orthorhombic CsLiVO3 (space group Cmcm, #63) by r²SCAN -> net magnetic moment 0.2 μB per atom
L11 NiCu by PBEsol (remark: doubtful) -> net magnetic moment 0.1 μB per atom
Ni2Cu (space group I4/mmm), +2% biaxial strain in the (001) plane by TPSS -> net magnetic moment 0.3 μB per atom
orthorhombic FeCoPtNi (space group Pmmm, #47) by r²SCAN -> net magnetic moment 1.5 μB per atom [lab value: Fe0.25Co0.25Ni0.25Pt0.25 (alloy, Fm-3m): saturation moment per atom 1.464 μB (magnetization isotherm at 50 K)]
CrMoC2 (space group R-3m), at 9 GPa by PBEsol -> net magnetic moment 0.4 μB per atom
rhombohedral NiBr2 (nickel bromide) (space group R-3m, #166), +1.6% biaxial strain in the (0001) plane by LDA -> net magnetic moment 0.7 μB per atom
rhombohedral MnSe (manganese selenide) (space group R-3m, #166), -1% biaxial strain in the (11-20) plane by HSEsol -> net magnetic moment 0.0 μB per atom
cubic Ni3Fe (space group Fm-3m, #225) by LDA -> net magnetic moment 1.1 μB per atom [lab value: Fe0.25Ni0.75 (Pm-3m): saturation moment per atom 1.22 μB (single crystal, 300 K, atomically ordered, volume magnetization)]
ZnV2O4 (space group I41/a) by PBE+U -> net magnetic moment 0.6 μB per atom
rhombohedral iron(III) fluoride, +3.38% shear strain between [11-20] and [1-100] by PBEsol+U -> net magnetic moment 0.0 μB per atom
tetragonal Ba2FeMoSe6 (space group I4/m, #87), at 6 GPa by r²SCAN+rVV10 -> net magnetic moment 0.4 μB per atom
AlRuO3 (space group Pm-3m) by r²SCAN (remark: not the ground state; doubtful) -> net magnetic moment 1.0 μB per atom